Simulation summary

Calculations on Cd2 Hg1 S2 Se1 (P3m1) (2 GPa) with SevenNet-0+D3(BJ) (machine-learned potential) yield a volume of 25.8 Å3/atom. Calculations on ScCu3Se3 (R-3) (-1.5% biaxial strain in the (0001) plane) with vdW-DF-cx yield an E$_{strain}$ of 3.126 meV per atom and a mean in-plane stress (negative in compression) of -1.878 GPa. Calculations on Ba2 Fe1 Nb1 O6 (P4/mmm) (P4/mmm chemical order, 67% hetero-pairs) with WC yield an electronic DOS in a window of about ±0.4 eV centered on the Fermi energy of 0.201 states/eV per atom, a near-E$_{F}$ spin polarization of -49.24 % and a highest spin magnetic moment among all atomic sites of 3.497 μ_B. With WC, we obtain for anti-NiAs-type NbN (atoms initially in the NiAs-type arrangement) (remark: doubtful: it includes the strain energy of another functional's geometry) an E − E(WC-type) of 150.6 meV per atom. In the lab, Ga4PAs3 (alloy, F-43m) shows a band gap of 1.72 eV (film, photoluminescence). With PBE0, we obtain for Ga4PAs3 (Pc) a calculated E$_{g}$^dir of 2.429 eV. With RPBE, we obtain for antiperovskite Cr3GaN (Pm-3m) a ΔE$_{f}$ of -0.20 eV per atom. Calculations on C4 Ta1 Ti2 V1 (C2/m) (-1.5% isotropic strain within the (001) plane) with GFN1-xTB (tight binding) yield a volume of 8.5 Å3/atom. Calculations on HfZr5N6 (P-6m2) (+1% biaxial strain in the (10-10) plane) with r²SCAN yield an electronic DOS in a window of about ±0.4 eV centered on the Fermi energy of 0.272 states/eV per atom, an E$_{strain}$ of 4.139 meV per atom and a mean in-plane stress (negative in compression) of 5.620 GPa. With PBE, we obtain for Ga1 In2 (Fmmm) (ordered, space group Fmm2) (remark: doubtful: it includes the strain energy of another functional's geometry) a configurational energy (Fmmm ordering taken as zero) of 0.446 meV per atom. With SevenNet-0 (machine-learned potential), we obtain for Ba1 O6 Pb1 Ti2 (Pmm2) (uniaxial [001] strain of +1%) (remark: doubtful: it relaxed to a cell whose proportions differ from the given one's by over 8%) a volume of 14.2 Å3/atom. With PBEsol, we obtain for Ga1 O3 Sc1 (Cm) (+1.8% shear deformation between [001] and [010]) an E$_{strain}$ of 0.678 meV per atom and a shear stress of 1.075 GPa. With optB88-vdW, we obtain for Ba2 Hf1 O4 (I4/mmm) (remark: without LO-TO splitting) an ω$_{max}$(Γ) of 541 cm-1. Calculations on Al1 N2 Y1 (P4/mmm) with r²SCAN yield a hole conductivity effective mass (directional harmonic mean) of 0.292 m_0, a G$_{VRH}$ of 143.2 GPa, an E$_{VRH}$ of 342.9 GPa, a second-order elastic constant C$_{11}$ of 384.9 GPa and a second-order elastic constant C$_{12}$ of 67.90 GPa. With PBE, we obtain for WC-type MoP (-1.2% isotropic strain within the (0001) plane) an electronic DOS in a window of about ±0.2 eV centered on the Fermi energy of 0.376 states/eV per atom, a mean carrier speed at the Fermi energy of 6.394 10⁵ m/s, an E$_{strain}$ of 4.997 meV per atom and a mean in-plane stress (negative in compression) of -4.657 GPa. Calculations on La3 Mg1 (Pm$\bar{3}$m) with r²SCAN (remark: doubtful) yield an electronic DOS in a window of about ±0.2 eV centered on the Fermi energy of 1.182 states/eV per atom. In experiments on Zn0.5Fe2.5O4 (alloy, spinel, Fd-3m), the saturation moment per atom is 0.829 μB. Calculations on Fe5 O8 Zn1 (F$\bar{4}$3m) with PBE yield a magnetic moment per atom of 1.00 μB per atom. With MACE-MPA-0 (machine-learned potential), we obtain for Cd1 In2 Se4 (Aem2) a volume of 30.6 Å3/atom. With r²SCAN+D3(BJ), we obtain for Br3 Si1 (C2/m) a frequency of the lowest Γ-point optical mode (negative values denote imaginary frequencies) of 21.42 cm-1. As measured, GaP (F-43m) has a static permittivity of 11.1 (zincblende, 300 K). Calculations on zinc-blende GaP with PBE+D3 yield a static dielectric constant of 12.7. Calculations on Al2 N4 Sn1 Zn1 (Pm) with PBE yield a volume of 12.3 Å3/atom. Calculations on Mo3 Re1 S8 (P$\bar{6}$m2) (uniaxial [1$\bar{1}$00] strain of -4.5%, laterally clamped) with LDA yield an electronic DOS in a window of about ±0.4 eV centered on the Fermi energy of 0.227 states/eV per atom. Calculations on rutile TiO2 (P42/mnm) (+2.4% biaxial strain in the (110) plane, other dimensions held) with PBE yield a ⟨d$_{NN}$⟩ of 1.987 Å, a minimum distance from Ti to its nearest neighbors of 1.978 Å and a longest Ti bond length in the first coordination shell of 2.067 Å. With PBE+D3(BJ), we obtain for TiSnSe4 (P3m1) (+2.25% uniaxial strain along [0001], other dimensions held) (remark: without LO-TO splitting) an ω$_{max}$(Γ) of 269 cm-1. Calculations on Al1 In1 O3 (P6$_{3}$/mmc) (fixed InGaO$_{3}$ cell) with AM05 yield a calculated energy band gap of 1.88 eV.